DFT results

compound & space group & case & experiment & theory & remark & result \\
\hline
SnSi5C4Ge2 & Cm, #8 & +0.75% biaxial strain parallel to (010) & - & DFT (PBEsol) & - & density of states within about 0.4 eV of the Fermi energy 0.145 states/eV per atom; total energy per atom referenced to zero strain 1.356 meV atom⁻¹; average in-plane stress (σxx + σyy)/2 (tensile > 0) 2.087 GPa \\
WTiO4 & Cmmm & +3% uniaxial strain along [001] & - & DFT (PBEsol) & - & maximum first-shell bond length around tungsten 2.022 Å; average transverse strain -0.940 % \\
MoSeS & P-6m2 & - & - & r2SCAN meta-GGA & doubtful: it includes the strain energy of another functional's geometry & ΔHf -0.8 eV per atom \\
AlB3N2Sb2 & P3m1, #156 & at 1 gigapascals & - & DFT (PBE) & - & atomic volume 13 Å³ per atom \\
InAl2Sc3N6 & C2/m, #12 & - & - & PBE0 & - & computed band gap 2.7 eV \\
L21 GaMnCo2 & - & - & band gap 0 eV (a metal, no gap) & PW91 & - & computed band gap 0.0 eV \\
AuYOS & P3m1, #156 & - & - & SevenNet-l3i5 (machine-learned potential) & - & ΔHf -1.3 eV per atom \\
WMoP2Br2 & P-6m2 & - & - & PBE+D3(BJ) & doubtful: the average over energy may be far from the value at the Fermi level itself, and can even change the other way & density of states within about 0.2 eV of the Fermi energy 0.795 states/eV per atom \\